Calculated properties

compound & space group & case & method & remark & result & lab value \\
\hline
triclinic C$_{14}$H$_{26}$NiO$_{6}$ & #2 & - & vdW-DF2 & - & magnetic moment 0.0 μ_B/atom & - \\
orthorhombic TaGeW$_{2}$Si$_{2}$ & #38 & at 15 GPa & HSE & - & mean atomic volume 14 Å³ per atom & - \\
rhombohedral calcium orthotellurate & #148 & - & GGA-PBEsol & - & CBM effective mass 0.52 m0 & - \\
monoclinic Pt$_{2}$TiSnSe$_{8}$ & #10 & - & rVV10 & without LO-TO splitting & ω$_{max}$(Γ) 220 cm^-1 & - \\
ordered Ba0.5Sr0.5LaNO & R3m & R3m ordered phase, 30% dissimilar pairs & SevenNet-l3i5 (machine-learned potential) & - & E$_{f}$ -1.9 eV per atom & - \\
tetragonal Rh$_{8}$Ru & #139 & +2% biaxial strain in the (001) plane & r²SCAN & - & DOS within ~0.2 eV of E$_{F}$ 1.115 states/eV per atom; mean biaxial stress (tension positive) 8.669 GPa & - \\
Ba2LuBiAu2Te6 & C2/m & - & HISS+SOC & - & CBM effective mass 0.32 m0 & - \\
hexagonal V$_{3}$CrC$_{2}$N$_{2}$ & #187 & - & PET-OMat-S (machine-learned potential) & - & mean atomic volume 9 Å³ per atom & - \\
zinc-blende magnesium telluride & - & +1% biaxial strain in the (110) plane & GW (G0W0@PBE) & - & calculated lowest direct band-gap energy E$_{dir}$ 3.579 eV & unstrained MgTe (F-43m): band gap = 3.6 eV \\
tetragonal PtNi$_{3}$Ta$_{8}$ & #87 & - & GGA-PBEsol & - & DOS within ~0.4 eV of E$_{F}$ 0.874 states/eV per atom; relative energy vs. P422 ordering 6.676 meV per atom & - \\
monoclinic Ni$_{7}$CoSi$_{2}$Ge$_{2}$ & #6 & - & PET-OMat-S (machine-learned potential) & - & Voigt–Reuss–Hill shear modulus 61.51 GPa; Young's modulus (Voigt–Reuss–Hill average) 165.9 GPa; ν$_{H}$ 0.349; longitudinal wave speed c$_{L}$ in a polycrystal 5.705 km s⁻¹; S-wave velocity of the polycrystalline material 2.748 km s⁻¹; elastic Debye temperature θ$_{D}$ 408.6 K & - \\
triclinic VN$_{4}$ & #2 & - & r2SCAN+D3(BJ) & not the ground state & magnetic moment 0.4 μ_B/atom & - \\
monoclinic InSiTe$_{3}$ & #12 & - & evGW0@PBEsol & - & calculated lowest direct band-gap energy E$_{dir}$ 1.090 eV & - \\
orthorhombic MoV$_{2}$Ti & #71 & - & GGA-PBEsol & - & DOS within ~0.2 eV of E$_{F}$ 1.371 states/eV per atom; average electron speed at the Fermi level 3.053 10⁵ m/s; Voigt–Reuss–Hill shear modulus 59.22 GPa; Young's modulus (Voigt–Reuss–Hill average) 160.6 GPa; ν$_{H}$ 0.356; longitudinal wave speed c$_{L}$ in a polycrystal 6.092 km s⁻¹ & - \\
trigonal ZnCa$_{2}$O$_{3}$ & #164 & - & HSE & - & mean atomic volume 12 Å³ per atom & - \\
tetragonal VTiSi & #129 & - & DFT-LDA & - & calculated band gap E$_{g}$ 0.0 eV & - \\
tetragonal RhIrFe$_{6}$Ti$_{8}$ & #139 & - & r²SCAN & doubtful & magnetic moment 0.1 μ_B/atom & - \\
Pd4In3Sn3 & P-1 & - & HSE & - & calculated band gap E$_{g}$ 0.0 eV & - \\
triclinic KSeO$_{4}$ & #2 & +2.25% uniaxial strain along [100], other dimensions held & HSE & - & calculated band gap E$_{g}$ 5.7 eV & - \\
rhombohedral Zn$_{3}$CdS$_{3}$Te & #160 & - & PET-OMat-S (machine-learned potential) & - & Voigt–Reuss–Hill shear modulus 24.88 GPa; Young's modulus (Voigt–Reuss–Hill average) 64.99 GPa; elastic stiffness constant C$_{11}$ 96.83 GPa; elastic stiffness constant C$_{12}$ 41.47 GPa; elastic stiffness constant C$_{13}$ 31.59 GPa; elastic stiffness constant C$_{33}$ 99.23 GPa & - \\
Ti2Au2AlIn & P-4m2 & - & HSEsol+SOC & - & K$_{0}$ 138 GPa & - \\
tetragonal PtFe$_{7}$ & #139 & - & EAM (force field) & - & mean atomic volume 12 Å³ per atom & - \\
tetragonal TiTaBa$_{2}$O$_{6}$ & #123 & - & MS-PBEl & - & DOS within ~0.2 eV of E$_{F}$ 0.230 states/eV per atom & - \\
MgSc2Rh & P4/mmm & on the lattice of MgSc2Co & HSEsol & doubtful & average electron speed at the Fermi level 5.926 10⁵ m/s & - \\